First-principles data

Formula	Space group	Functional	V/N [Å3/atom]	observed
H4LiPd3	Pbam, #55	DFT-r2SCAN	8.9	-
AlGe2P	R3m, #160	DFT-r2SCAN	21.8	-
Ag2CdGeS4	P-42m	DFT-r2SCAN	23.1	-
chalcopyrite ZnSiAs2	I-42d	r²SCAN+rVV10	21.2	-
CaMg(TeO3)2	P21/c	DFT-r2SCAN	13.6	-
Bi11La13O24Se12	Amm2, #38	DFT-HSE06	19.4	-
Cu3GeS4	Pmn21, #31	r²SCAN+rVV10	17.7	Cu3GeS4 (C2/c): volume 28.57 Å³/atom (296 K, diffraction)
BeNiO2	Fdd2, #43	r²SCAN+U	8.7	-
AsGeTe	Pnna, #52	DFT-r2SCAN	31.5	-
Mo3FeNi2N	Fd-3m	DFT-r2SCAN	12.0	-
Li6Sn4S5	C2/m	r²SCAN+rVV10	23.3	-
HfHgO8V2	I-4, #82	r²SCAN+U	11.2	-
AlAs2BrCs2Zn	I-4m2, #119	DFT-r2SCAN	29.9	-
barite-type calcium sulfate	-	r²SCAN+rVV10	11.5	CaSO4 (Cmcm): volume 12.71 Å³/atom (diffraction)
In8Pb2Tl	C2/m, #12	DFT-r2SCAN	27.7	-
AuFeLi2O4	P2/m, #10	r²SCAN+U	10.5	-
CaIn4Pb4	I4/mmm, #139	DFT-r2SCAN	29.0	-
OSiZr	P4/nmm, #129	DFT-r2SCAN	13.2	-
Ca3Hf2N4	P-3m1, #164	DFT-r2SCAN	15.2	-
NO2SY3	P63/mmc, #194	DFT-HSE06	16.7	-
Ga2LiNi	P4/mmm, #123	r²SCAN+rVV10	12.7	-
BaSn19Sr3Zn4	R3m, #160	r²SCAN+rVV10	30.1	-
InSiTe3	R-3, #148	HSE06+D3	28.9	-
Sb3Sr	C2/m, #12	DFT-r2SCAN	33.0	-